Calculated properties

LDA gives a neutral Te-on-Se antisite (Te_{Se}) (site 2 of 3) in ordered MoSe1.5Te0.5 (Pmn21, no. 31) (24-atom supercell) a theoretical widest gap near the Fermi level of 0.588 eV and a theoretical gap between filled and empty levels of 0.588 eV. When MoSe1.5Te0.5 (alloy, P63/mmc) is measured, the optical gap is 1.42 eV (1 layer, photoluminescence peak).
LDA predicts that neutral H at an interstitial site (H_{i}) in Li6ZnO4 (lithium zinc oxide) (P42/nmc, no. 137) (44-atom supercell) has a theoretical widest gap near the Fermi level of 2.945 eV and a theoretical gap between filled and empty levels of 0.000 eV.
r²SCAN predicts that a neutral O vacancy (site 2 of 6) in monoclinic WO3 (P21/c) (32-atom cell) has a theoretical widest gap near the Fermi level of 1.027 eV and a theoretical gap between filled and empty levels of 0.000 eV. As measured, WO3 (P21/c) has a band gap of 2.6 eV (n-type).
r2SCANh gives YIn2N3 (yttrium indium nitride) (P-3m1, no. 164) a theoretical widest gap near the Fermi level of 2.121 eV and a theoretical gap between filled and empty levels of 2.121 eV.